DFT results

LaHCl2 [R3m] | optB88-vdW (remark: doubtful: it includes the strain energy of another functional's geometry) | E_form: -2.1 eV per atom
corundum-type gallium oxide | DFT (PBEsol) | E_form: -2.0 eV per atom; vs measured: Ga2O3 (C2/m): formation enthalpy = -1080 kJ/mol (298 K)
rhombohedral intermetallic Sr2PtAl [R3m] | r2SCAN meta-GGA | E_form: -0.7 eV per atom
LaBi2Sb2 [Cmcm] | HSE06 hybrid DFT (remark: doubtful: it includes the strain energy of another functional's geometry) | E_form: -0.5 eV per atom
orthorhombic ordered Zn0.25Hg0.75S0.5Te0.25Se0.25 [Imm2] | PET-OMAD-S (machine-learned potential) | E_form: -0.3 eV per atom
Fe4Pt4Pd2MnNi5 [P2/m] | PET-OMat-S (machine-learned potential) | E_form: -0.1 eV per atom
monoclinic Ge1 Pd1 Pt1 Si3 V6 [Pm] | MS-PBEl (remark: doubtful: it includes the strain energy of another functional's geometry) | E_form: -0.4 eV per atom
triclinic Bi1 Br1 Cl5 In1 Rb2 [P1] | PET-MAD-S 1.6 (machine-learned potential) | E_form: -1.6 eV per atom
cubic Be6 Mn8 O24 S1 Se1 Si6 [P23] | HSE06 hybrid DFT (remark: not the ground state) | E_form: -2.6 eV per atom
monoclinic Fe6Al2GaB6 (iron aluminum gallium boride) [C2/m] | rMS-RPBEl (remark: doubtful: it includes the strain energy of another functional's geometry) | E_form: -0.3 eV per atom
monoclinic Co1 P1 Te1 [P2_1/c] | mBEEF (remark: doubtful: it includes the strain energy of another functional's geometry) | E_form: -0.4 eV per atom
trigonal CsLiSnCl6 (cesium lithium tin chloride) [P312] | HSE06 hybrid DFT | E_form: -1.5 eV per atom
triclinic NbV2Ga3F18 (niobium vanadium gallium fluoride) [P-1] | r2SCAN meta-GGA (remark: doubtful: it includes the strain energy of another functional's geometry) | E_form: -2.7 eV per atom
Mo5S3Se7 [Cm], sheet, 1 layer | r²SCAN+D3(BJ) | E_form: -0.8 eV per atom
tetragonal intermetallic CoPt [I4_1/amd] | r2SCAN meta-GGA (remark: doubtful: it includes the strain energy of another functional's geometry) | E_form: -0.1 eV per atom; vs measured: CoPt (P4/mmm): formation enthalpy = -25 kJ/mol (thermochemical compilation)
Heusler ScPd2Al [Fm-3m] | BLYP (remark: doubtful: it includes the strain energy of another functional's geometry) | E_form: -0.9 eV per atom
In4Ga4P7As [Cm] | DFT (PBEsol) | E_form: -0.3 eV per atom
orthorhombic H4 Ra4 S1 Te1 [Cmmm] | r2SCAN meta-GGA | E_form: -1.1 eV per atom
monoclinic Br2 Co1 F2 K2 [C2/m] | MS-PBEl (remark: doubtful: it includes the strain energy of another functional's geometry) | E_form: -1.8 eV per atom
rhombohedral C2 N2 Nb1 Zr3 [R-3m] | vdW-DF (remark: doubtful: it includes the strain energy of another functional's geometry) | E_form: -1.4 eV per atom
monoclinic ordered In0.2Ga0.8As0.8Sb0.2 [Cm] | r²SCAN+SOC (remark: doubtful: it includes the strain energy of another functional's geometry) | E_form: -0.4 eV per atom
monoclinic Br2 Cd1 I4 In1 Rb1 [C2] | LAK (remark: doubtful: it includes the strain energy of another functional's geometry) | E_form: -1.2 eV per atom
trigonal ordered Cd0.5Hg0.5S0.5Se0.5 [P3m1] | PET-OMat-S (machine-learned potential) | E_form: -0.4 eV per atom
orthorhombic H2 K1 Ni1 O5 P1 [Pmn2_1] | r2SCAN meta-GGA | E_form: -1.8 eV per atom